| compound | symmetry | system | functional | remark | result | experimental value |
|---|---|---|---|---|---|---|
| AcCuS2 | No. 62 | - | r2SCAN | - | net magnetic moment μ 0.0 μ_B/atom | - |
| Rb9Mn2Se4Cl5 | I4/mmm | - | r2SCAN+rVV10 | - | average volume per atom 35 Å^3/atom | - |
| GdPa4N5 | P4/nmm | - | r2SCAN | - | net magnetic moment μ 0.0 μ_B/atom | - |
| K2(OH)Br | No. 11 | - | r2SCAN | - | net magnetic moment μ 0.0 μ_B/atom | - |
| epsilon-bismuth(III) oxide | No. 56 | - | HSE06 | - | calculated smallest direct gap 3.32 eV | Bi2O3 (β, tetragonal, P-421c): band gap = 2.58 eV |
| FeClF2 | No. 90 | - | r2SCAN+rVV10 | - | average volume per atom 17 Å^3/atom | - |
| Ag2AuIn5Bi | No. 119 | - | r2SCAN | - | bulk modulus B 60 GPa | - |
| aluminium phosphate | No. 186 | - | r2SCAN | - | D_calc 1.93 g cm⁻³; formation energy with respect to competing phases 24 meV/atom; cohesive energy per atom 5.89 eV per atom | AlPO4 (berlinite (α-quartz type), P3121): density = 2.618 g/cm³ (298 K, X-ray diffraction) |
| Mn2WBr7 | C2/m | - | r2SCAN+U+rVV10 | - | largest site-resolved magnetic moment 4.55 μB; net magnetization 0.51 T | - |
| LiVN2 | No. 166 | - | r2SCAN+rVV10 | - | E_f -1.0 eV per atom | - |
| HfFeAs | No. 62 | spin polarization neglected | r2SCAN | - | E_f -0.6 eV per atom | - |
| Na5Ag2Cl7 | No. 139 | - | HSE06 | - | calculated band gap E_g 3.4 eV | - |
| Sr4As2O | I4/mmm | - | diffusion Monte Carlo on cohesion (with LDA's fixed nodes) | - | E_coh (DMC) 3.99 eV per atom | - |
| lithium manganese phosphate | No. 9 | - | r2SCAN+U | - | average volume per atom 13 Å^3/atom | LiMnPO4 (Pnma): volume = 10.81 Å³/atom (diffraction) |
| KAuBr3 | No. 12 | - | r2SCAN+rVV10 | - | average volume per atom 31 Å^3/atom | - |
| Nb3PtB4 | No. 47 | spin polarization neglected | PBE | - | E_f -0.7 eV per atom | - |
| Na4SiSe2S2 | No. 18 | - | PBE | - | average volume per atom 25 Å^3/atom | - |
| V2SI2 | No. 139 | - | r2SCAN+rVV10 | - | average volume per atom 27 Å^3/atom | - |
| CdFe2SiO6 | No. 2 | - | PBE | - | E_f -1.7 eV per atom | - |
| Tc3Al | No. 225 | - | r2SCAN | - | net magnetic moment μ 0.0 μ_B/atom | - |
| SrCaP2Se6 | P-1 | - | HSEsol | - | average volume per atom 25 Å^3/atom | - |
| Hg2PtI6 | No. 14 | - | r2SCAN+rVV10 | - | E_f -0.2 eV per atom | - |
| (H3O)K3(HSO4)4 | No. 1 | - | G0W0@r2SCAN | - | calculated E_g,dir − E_g (G0W0, no excitonic effects) 0.04 eV | - |
| CdNiCo3O8 | No. 166 | - | r2SCAN+U | the magnetic order is undecided | largest site-resolved magnetic moment 1.61 μB; net magnetization 0.08 T; energy of the lowest non-ferromagnetic order relative to the ferromagnetic state -39 meV per magnetic atom | - |